{"compound": "LaZr3C2N2", "space_group": "R-3m", "system": "(0001) surface plane", "method": "DFT-r2SCAN", "surface energy [J/m2]": 1.57}
{"compound": "Cu6Cd6Al5SnS18", "space_group": "Pm", "system": "NM calculation", "method": "r2SCANh", "formation energy [eV/atom]": -0.85}
{"compound": "Si2O3S2", "space_group": "C2/c", "method": "DFT-HSE06", "computed band gap [eV]": 3.12}
{"compound": "NiGaSn", "space_group": "Cmce", "system": "(111) surface plane, NM calculation", "method": "DFT-r2SCAN", "surface energy [J/m2]": 0.79}
{"compound": "Ni2B", "space_group": "Fm-3m", "lab value": "Ni2B (I4/mcm): bulk modulus = 236.8 GPa (powder, high-pressure X-ray diffraction)", "method": "DFT-r2SCAN", "bulk modulus [GPa]": 249}
{"compound": "MgWMoN4H2", "space_group": "P3m1", "method": "DFT-HSE06", "computed least direct gap [eV]": 2.28, "computed band gap with spin-orbit coupling [eV]": 1.41}
{"compound": "Ca2Ir5Ga2", "space_group": "R-3m", "system": "(10-11) surface plane", "method": "DFT-r2SCAN", "surface energy [J/m2]": 1.76}
{"compound": "AgGeH2SI3", "space_group": "Cc", "system": "carriers: holes", "method": "HSE06 with spin-orbit coupling where it matters, at 300 K", "density-of-states mass of the holes in HSE06 [mₑ]": 0.58}
{"compound": "Ta4C3", "space_group": "Pm-3m", "method": "DFT-r2SCAN", "net magnetic moment [μB/atom]": 0.00}
{"compound": "ZnBeAlPN4", "space_group": "P21/c", "method": "DFT-r2SCAN", "computed band gap [eV]": 4.20}
{"compound": "ScHf2GeSi2", "space_group": "Cmcm", "method": "DFT-r2SCAN", "density [g/cm³]": 8.39, "energy above competing phases [meV/atom]": 38, "cohesive energy [eV/atom]": 5.83, "states at Fermi level [per eV per atom]": 0.37}
{"compound": "Ag15Cd4O20", "space_group": "R3", "method": "DFT-r2SCAN", "density [g/cm³]": 7.58, "energy above competing phases [meV/atom]": 22, "cohesive energy [eV/atom]": 3.03, "states at Fermi level [per eV per atom]": 0.37}
{"compound": "Ni7Pt", "space_group": "Fm-3m", "method": "DFT-r2SCAN", "net magnetic moment [μB/atom]": 0.70}
{"compound": "Ra2ZnTeO6", "space_group": "R-3m", "method": "DFT-r2SCAN", "density [g/cm³]": 8.34, "energy above competing phases [meV/atom]": -44, "cohesive energy [eV/atom]": 4.51}
{"compound": "Ni6Pt5", "space_group": "P1", "method": "DFT-r2SCAN", "bulk modulus [GPa]": 216}
{"compound": "BaCN2", "space_group": "I4/mcm", "method": "DFT-r2SCAN", "volume [Å³/atom]": 16.3}
{"compound": "Cs2Ba2SrO4", "space_group": "P-3m1", "system": "(0001) surface", "method": "r2SCAN+rVV10", "semilocal ionisation energy [eV]": 1.69, "semilocal electron affinity [eV]": -0.23}
{"compound": "Li2ZnFe2(AsO3)2(OH)2", "space_group": "C2/m", "method": "r2SCAN+U", "net magnetic moment [μB/atom]": 0.00}
{"compound": "CdZn2BeTe4", "space_group": "P-42m", "system": "(101) surface", "method": "r2SCAN+rVV10", "surface energy [J/m2]": 0.42}
{"compound": "AgMo2(PO4)3", "space_group": "C2", "method": "r2SCAN+U", "largest atomic moment [μB]": 1.12, "magnetisation [T]": 0.00, "lead of parallel spins over the best other order [meV per magnetic atom]": -4}
{"compound": "Na2TiO3", "space_group": "Cmc21", "method": "DFT-PBEsol", "bulk modulus [GPa]": 46}
{"compound": "CsHf9In2Bi3", "space_group": "P-3m1", "method": "r2SCAN+rVV10", "net magnetic moment [μB/atom]": 0.00}
{"compound": "RbAsSe2", "space_group": "P21/c", "method": "DFT-HSE06", "computed least direct gap [eV]": 2.25, "computed band gap with spin-orbit coupling [eV]": 2.23}
{"compound": "CsAgTe", "space_group": "Pmma", "method": "DFT-r2SCAN", "volume [Å³/atom]": 41.5}
{"compound": "FeRh", "space_group": "P4/nmm", "method": "DFT-r2SCAN", "bulk modulus [GPa]": 205}
{"compound": "orthorhombic perovskite NaTaO3", "space_group": "Pnma", "lab value": "band gap = 3.96 eV (perovskite)", "method": "DFT-HSE06", "computed band gap [eV]": 4.21}
{"compound": "Hf8N", "space_group": "P-3m1", "system": "(20-21) surface plane", "method": "DFT-r2SCAN", "surface energy [J/m2]": 2.14}
{"compound": "YbAlV2O8", "space_group": "C2/m", "system": "(10-1) surface", "method": "DFT-r2SCAN", "surface energy [J/m2]": 0.65}
{"compound": "Na3LiO2", "space_group": "P-1", "method": "LAK", "net magnetic moment [μB/atom]": 0.00}
{"compound": "InSeS", "space_group": "P21/c", "system": "(111) surface plane", "method": "r2SCAN+rVV10", "remark": "perhaps lowered by a distortion", "surface energy [J/m2]": 0.42}
{"compound": "La2SiON2Cl2", "space_group": "I-4", "method": "r2SCAN+U ΔSCF, scaled to measurement", "estimated energy of Ce³⁺'s lowest 4f-5d absorption [eV]": 3.16}
{"compound": "Cu2Cd5GaS8", "space_group": "P-42m", "system": "(110) surface plane, slab: large", "method": "RPBE", "adsorption energy of COOH by RPBE [eV]": -0.82, "adsorption energy of HCOO by RPBE [eV]": -0.18, "adsorption energy of COOH less that of HCOO by RPBE [eV]": -0.64}